DFT results

We ran PET-OMAD-S (machine-learned potential) on cubic double perovskite Ba2ScTaO6 and found that its Hill-averaged shear modulus GH is 94.52 GPa, its isotropic Young's modulus in the Voigt–Reuss–Hill (VRH) scheme is 235.3 GPa, its single-crystal elastic constant C11 is 289.8 GPa, its single-crystal elastic constant C12 is 85.62 GPa, its single-crystal elastic constant C44 is 89.79 GPa and its Voigt-Reuss-Hill Poisson ratio ν_VRH is 0.245.

We ran HSE06 on PbLaNaSeTe2 (space group Cmcm) and found that its crystal density is 6.184 g/cc, its average distance from each atom to its closest neighbor is 2.947 Å, its a is 4.654 Å, its lattice parameter b is 14.52 Å, its lattice constant c is 11.18 Å and its average distance from the Na site to its 4 nearest neighbors is 2.853 Å.

When Cs4BeSb2 (space group R-3m) is calculated with GGA-PBEsol, the electron band mass is 0.29 m₀.

We ran GGA-PBEsol on CdMg3S2Te2 (space group Pm) and found that its lowest optical phonon frequency at Γ (imaginary shown as negative) is 37.77 cm^-1.

We ran r²SCAN on SrScAgS3 (space group Cmcm) and found that its static relative permittivity is 28.3.

When LiTaPtCd (space group F-43m) is calculated with LDA, the mean atomic volume is 15.1 Å3/atom.

We ran GGA-PBEsol on mercury(II) tungstate (space group I41/a) (remark: without LO-TO splitting) and found that its highest-frequency Γ mode without LO–TO splitting is 876 cm^-1. When HgWO4 (C2/c) is measured, the highest zone-centre phonon is 924 cm⁻¹ (powder, Raman scattering at ambient pressure).

We ran HSE06 on strontium hydride (space group Fm-3m) and found that its computed energy gap is 1.74 eV.

When Be3ZnO4 (space group I-42m) is calculated with r²SCAN, the mean atomic volume is 8.0 Å3/atom.

We ran AM05 on LaGaSe2 (space group P21) (pressurized to 4 GPa) and found that its mean atomic volume is 22.7 Å3/atom.

When V2Co3Ni (space group Cmmm) (pressurized to 10 GPa) is calculated with LDA, the computed energy gap is 0.00 eV.

When scandium monoselenide (space group P63/mmc) is calculated with r²SCAN (remark: without LO-TO splitting), the highest-frequency Γ mode without LO–TO splitting is 251 cm^-1.

When Al2AsSb (space group P4/nmm) is calculated with r²SCAN, the crystal density is 4.851 g/cc, the average distance from each atom to its closest neighbor is 2.709 Å, the a is 5.362 Å, the lattice constant c is 5.969 Å and the average distance from the Al site to its 6 nearest neighbors is 2.828 Å.

When MgPbSnS3 (space group P3m1) is calculated with r²SCAN, the a is 3.991 Å, the lattice constant c is 9.991 Å, the crystal density is 5.379 g/cc and the average distance from each atom to its closest neighbor is 2.792 Å.

When AuAgBr6 (space group R-3) is calculated with WC (remark: doubtful: it relaxed to a cell whose proportions differ from the given one's by over 8%), the mean atomic volume is 25.6 Å3/atom.

When OsSi4P4 (space group P1) (+3% [010] uniaxial strain, lateral dimensions fixed) is calculated with r²SCAN, the average distance from each atom to its closest neighbor is 2.291 Å, the distance from phosphorus to the closest atom in its first coordination shell is 2.249 Å and the distance from phosphorus to the furthest atom in its first coordination sphere is 2.507 Å.

We ran MACE-MPA-0 (machine-learned potential) on Ca2ScTaO6 (space group P4/mmm) and found that its formation energy per atom is -3.21 eV/atom.

When Ga4P2AsSb (space group P-4m2) is calculated with GGA-PBEsol, the lowest optical phonon frequency at Γ (imaginary shown as negative) is 53.92 cm^-1, the directionally averaged lattice thermal conductivity κL at 300 K is 22.61 W/m-K, the κL perpendicular to c at 300 K is 24.81 W/m-K, the lattice thermal conductivity κL along c at 300 K is 18.21 W/m-K and the isotropic average of the lattice thermal conductivity tensor at 300 K in the absence of isotopic disorder is 23.13 W/m-K.

When Mn2FeZn (space group F-43m) is calculated with MS-B86bl, the net magnetic moment μ is 2.45 Bohr magnetons per atom.

We ran PET-OMAD-S (machine-learned potential) on Be4IrIn (space group F-43m) and found that its Hill-averaged shear modulus GH is 97.32 GPa, its isotropic Young's modulus in the Voigt–Reuss–Hill (VRH) scheme is 242.9 GPa, its single-crystal elastic constant C11 is 294.3 GPa, its single-crystal elastic constant C12 is 93.91 GPa, its single-crystal elastic constant C44 is 95.44 GPa and its Voigt-Reuss-Hill Poisson ratio ν_VRH is 0.248.

We ran r²SCAN on TiMoCu (space group P4/nmm) and found that its ρλ figure of merit for c-axis transport is 16.68 10⁻¹⁶ Ω m².

When ZrTiPd (space group I4mm) is calculated with HISS+SOC, the computed energy gap is 0.00 eV.

We ran HSE06 on SrZn2P2 (space group I4/mmm) and found that its mean atomic volume is 20.2 Å3/atom.

We ran PET-OMat-S+D3(BJ) (machine-learned potential) on Sb2Se2Te (space group R3m) (-2% uniaxial strain along [0001]) and found that its mean atomic volume is 27.8 Å3/atom. In experiments on unstrained Sb2Se2Te (R3m), the volume is 28.79 Å³/atom (diffraction).

When SnGe (space group P4/nmm) is calculated with HSE06, the computed energy gap is 0.00 eV.

We ran rVV10 on HfZr3Br8 (space group R3m) and found that its computed Eg (direct) is 0.594 eV.

When Hf2SiB6 (space group P6/mmm) is calculated with LDA, the near-Fermi-level density of states (DOS, window half-width ≈ 0.2 eV) is 0.194 states/eV per atom.

When Ga6Se5S (space group P3m1) (pressurized to 3 GPa) is calculated with evGW@r²SCAN, the computed energy gap is 1.92 eV.

We ran GFN1-xTB (tight binding) on In2Al2P3As (space group R3m) and found that its lowest optical phonon frequency at Γ (imaginary shown as negative) is 22.38 cm^-1.

When LaCuSn (space group F-43m) is calculated with PET-OMAD-S (machine-learned potential), the mean atomic volume is 24.5 Å3/atom.

When Mg6PbO8 (space group Fm-3m) is calculated with PBEsol+D3(BJ), the formation energy per atom is -2.43 eV/atom.

We ran CHGNet 0.3.0+D3(BJ) (machine-learned potential) on TeSe2 (space group R-3m) ((0001) in-plane biaxial strain of +3%) (remark: doubtful: it relaxed to a cell whose proportions differ from the given one's by over 8%) and found that its energy relative to the unstrained structure is 3.180 meV/atom and its ⟨σ∥⟩ (tension positive) is 0.664 GPa.